DFT results

When Fe2Co2N in P4/mmm is calculated with LAK, the calculated band-gap energy is 0.0 eV.
When In1 N5 Sc4 in I4/mmm (+2% [110] uniaxial strain) is calculated with GGA-PBEsol (remark: doubtful: the gap is so narrow that the bands may be crossed or inverted), the calculated band-gap energy is 0.1 eV.
We ran HSE06@PBE on As7 Ga8 P1 in P3m1 and found that its calculated band-gap energy is 1.3 eV.
When orthorhombic LaYO3 in Pnma is calculated with r²SCAN, the calculated band-gap energy is 5.0 eV.
Experimentally, unstrained Cs2PtCl6 (Fm-3m) has an optical gap of 2.16 eV (powder). We ran WC on vacancy-ordered double perovskite Cs2PtCl6 in Fm-3m (+0.75% biaxial strain in the (001) plane) and found that its calculated band-gap energy is 2.0 eV.
When B1 N3 Sc1 Y1 in P3m1 is calculated with HSE, the calculated band-gap energy is 1.2 eV.
When Al1 Ge1 H1 Sr1 in P3m1 is calculated with GW (G0W0 from PBE), the calculated band-gap energy is 1.2 eV.
When Cd1 Hg2 Te5 Zn2 in Imm2 (+2.25% axial strain along [100] at fixed cross-section) is calculated with r²SCAN, the calculated band-gap energy is 0.4 eV.
When Na2 O1 Sb2 Ti2 in I4/mmm (+1.2% isotropic strain within the (001) plane) is calculated with GGA-PBEsol, the calculated band-gap energy is 0.0 eV.
We ran LAK on In1 N3 Sc1 Y1 in P3m1 and found that its calculated band-gap energy is 1.8 eV.
When Al1 Ga1 N2 in P3m1 is calculated with LDA (VWN), the calculated band-gap energy is 2.7 eV.
We ran HSE06@PBE on Ga4 S2 Se1 Te1 in P3m1 (+0.5% isotropic strain within the (0001) plane) and found that its calculated band-gap energy is 0.9 eV.